DFT-r2SCAN gives Li3OCl (space group Pm-3m) a cell volume per atom of 11.3 Å^3/atom. MACE-MPA-0 (machine-learned potential) gives Al1 Ga2 In1 Sb4 (space group No. 156) (1/1 superlattice) a cell volume per atom of 31.3 Å^3/atom. EAM (force field) gives Co1 Cu2 Pt1 (space group No. 99) a cell volume per atom of 12.1 Å^3/atom. DFT-PBEsol gives Mg2CdZnSe4 (space group C2/m) a cell volume per atom of 20.4 Å^3/atom. PET-OMat-S (machine-learned potential) gives Ca2PbSn5 (space group Pmmm) a cell volume per atom of 27.8 Å^3/atom. DFT-PBE gives O3 Sr1 Ti1 (space group No. 99) a cell volume per atom of 12.3 Å^3/atom. In experiments on O3 Sr1 Ti1 (Pm-3m), the volume is 11.91 Å³/atom (diffraction). DFT-r2SCAN gives BaAgAs (space group P63/mmc) a cell volume per atom of 27.8 Å^3/atom. Experiment gives it a volume of 27.32 Å³/atom (diffraction). MACE-MPA-0 (machine-learned potential) predicts that Fe1 Mn1 Si4 W2 (space group No. 25) (1/1 superlattice) has a cell volume per atom of 13.1 Å^3/atom. GFN1-xTB (tight binding) predicts that Ge1 Si3 (space group No. 156) has a cell volume per atom of 22.6 Å^3/atom. PBE+D3(BJ) gives S2 Se1 Te1 Zr2 (space group No. 156) (remark: doubtful) a cell volume per atom of 23.9 Å^3/atom. SevenNet-0 (machine-learned potential) gives ferroelectric LiNbO3 a cell volume per atom of 11.1 Å^3/atom. As measured, it has a volume of 10.62 Å³/atom (293 K, diffraction). DFT-r2SCAN gives chalcopyrite ZnSnAs2 a cell volume per atom of 25.3 Å^3/atom. As measured, ZnSnAs2 (I-42d) has a volume of 25.04 Å³/atom (diffraction). GFN1-xTB (tight binding) predicts that Mo2 S3 Se1 (space group No. 156) (remark: doubtful: it relaxed to a cell whose proportions differ from the given one's by over 8%) has a cell volume per atom of 18.5 Å^3/atom. DFT-PBE gives Co1 Ir2 Ni1 Ru4 (space group No. 59) (2/2 superlattice) a cell volume per atom of 13.2 Å^3/atom. PBE+D3(BJ) predicts that BeBrCl (space group Pbam) (1 + 1 superlattice) has a cell volume per atom of 24.5 Å^3/atom. GFN1-xTB (tight binding) gives Mo1 Nb1 S2 Se2 (space group No. 8) (1/1 superlattice) a cell volume per atom of 17.1 Å^3/atom. PET-OMat-S (machine-learned potential) predicts that LaCoNiGe2 (space group P4/mmm) (2 + 2 superlattice) has a cell volume per atom of 17.4 Å^3/atom. DFT-PBEsol predicts that As2 In3 N1 (space group No. 44) has a cell volume per atom of 23.2 Å^3/atom. MEAM (force field) predicts that Co (space group No. 225) has a cell volume per atom of 11.1 Å^3/atom. In experiments on it, the volume is 11.13 Å³/atom (diffraction). DFT-r2SCAN gives rock-salt LiBr (space group Fm-3m) a cell volume per atom of 20.6 Å^3/atom. In the lab, it shows a volume of 20.81 Å³/atom (diffraction). DFT-r2SCAN predicts that MgCdSi2As2P2 (space group P-4) (2 + 2 superlattice) has a cell volume per atom of 22.3 Å^3/atom. DFT-PBE gives Zr2MoWN4 (space group P-6m2) (3 + 3 superlattice) a cell volume per atom of 12.9 Å^3/atom. GFN1-xTB (tight binding) gives Ge1 Sn3 (space group No. 115) a cell volume per atom of 31.1 Å^3/atom. PET-OMAD-S (machine-learned potential) gives Cs1 Cu1 S2 (space group No. 63) a cell volume per atom of 33.7 Å^3/atom.